LDA gives Kr [P6₃/mmc, No. 194] a calculated band gap of 6.8 eV. In the lab, Kr (solid, Fm-3m) shows a band gap of 11.7 eV (20 K, optical absorption).

SG4 predicts that NbPt₃ [P2₁/m, No. 11] (at 5 GPa) has a calculated band gap of 0.0 eV.

HSE06 predicts that BaHfO₆P₂ [R-3m, No. 166] (on the lattice of BaB2HfO6) (remark: doubtful: a control may not isolate what it is meant to, or may not be quite as described) has a calculated band gap of 4.6 eV.

LDA gives Ag₂Se₂Sr [C2/c, No. 15] a calculated band gap of 0.3 eV.

vdW-DF-C09 gives HfMgSb₂Ti₂ [I4mm, No. 107] (on the lattice of HfMgTi2Bi2) a calculated band gap of 0.0 eV.

HSE06 gives rock-salt YN [Fm-3m] (+1.6% biaxial strain in the (110) plane, other dimensions held) a calculated band gap of 1.1 eV. Experiment gives unstrained YN (Fm-3m) a band gap of 1.5 eV.

PBEsol gives Al₆OsReU₄ [P-3m1, No. 164] (+3% uniaxial strain along [0001]) a calculated band gap of 0.0 eV.

PBEsol+SOC predicts that Mn₃Sn [Fm-3m, No. 225] (-1.5% uniaxial strain along [001]) (remark: not the ground state) has a calculated band gap of 0.0 eV. Experiment gives unstrained Mn3Sn (P63/mmc) a band gap of 0 eV (a metal, no gap).

r2SCAN gives Cs3AuGe4 [Pmmn] (-0.5% uniaxial strain along [010]) a calculated band gap of 1.1 eV.

SCAN predicts that layered perovskite Sr2MoO4 [I4/mmm] (+2% uniaxial strain along [001]) has a calculated band gap of 0.0 eV. Experimentally, unstrained Sr2MoO4 (I4/mmm) has a band gap of 0 eV (a metal, no gap).

PBEsol predicts that NiFe3O6 [Cmmm] (-4.5% uniaxial strain along [001]) has a calculated band gap of 0.0 eV.

r2SCAN predicts that F₆GaPd [P-1, No. 2] has a calculated band gap of 0.0 eV.

HSE06@PBE gives CsLuCdSe3 [Cmcm] (on the lattice of CsLuCdTe3) a calculated band gap of 2.7 eV.

LDA predicts that AlFe [Pm-3m, No. 221] has a calculated band gap of 0.0 eV. In the lab, it shows a band gap of 0 eV (metallic, no gap).

HSE06 predicts that CaNb₂O₈Sn [I-4m2, No. 119] has a calculated band gap of 3.7 eV.

HSE06 predicts that Cl₆In₂PbZn [R-3, No. 148] (on the lattice of In2PbMnCl6) has a calculated band gap of 3.4 eV.

r²SCAN0 predicts that MgPbSe₄Sn₂ [P2/m, No. 10] (+5.4% shear strain between [100] and [010]) has a calculated band gap of 0.3 eV.

LDA gives AgF₆GaSn [P3, No. 143] (-1.5% biaxial strain in the (0001) plane) a calculated band gap of 3.6 eV.

LDA gives Al₅Cu₄ [P-1, No. 2] a calculated band gap of 0.0 eV.

revPBE0 gives Ba₂BrGaO₃ [P4/nmm, No. 129] (at 9 GPa) a calculated band gap of 4.6 eV.

PBEsol+DMFT gives O₈Ta₂TiZr [P2/m, No. 10] (at 7.5 GPa) a calculated band gap of 0.0 eV.

HSE06 predicts that Sc2O3 [Pbca] (+3.6% biaxial strain in the (100) plane) has a calculated band gap of 5.6 eV. Experiment gives unstrained Sc2O3 (Ia-3) a band gap of 5.7 eV.

HSE06 predicts that PPd₅Sn [P4/mmm, No. 123] has a calculated band gap of 0.0 eV.

HSE06 gives HfMoTe₆V [P3m1, No. 156] a calculated band gap of 0.0 eV.

vdW-DF gives GeMg₄O₅ [I4/mmm, No. 139] (at 15 GPa) a calculated band gap of 0.0 eV.

sX-LDA gives Cd₄SSeTe₂ [Cm, No. 8] a calculated band gap of 1.0 eV.

HSE06+D3(BJ) predicts that C18H12CuS12 [P-1] (+0.75% biaxial strain in the (010) plane) has a calculated band gap of 0.0 eV.

r2SCAN gives AgZn₅ [Cmmm, No. 65] a calculated band gap of 0.0 eV.

vdW-DF2 predicts that F₅MnNaRb [Pmmm, No. 47] (remark: doubtful: the gap is so narrow that the bands may be crossed or inverted) has a calculated band gap of 0.1 eV.

LDA predicts that Hf2NbSb [P4/mmm] has a calculated band gap of 0.0 eV.

HSE12s predicts that AsB₂Sb [Cm, No. 8] (+1% uniaxial strain along [100]) has a calculated band gap of 1.2 eV.

MS-B86bl gives Ba3TaTi2O9 [P-3m1] a calculated band gap of 0.0 eV.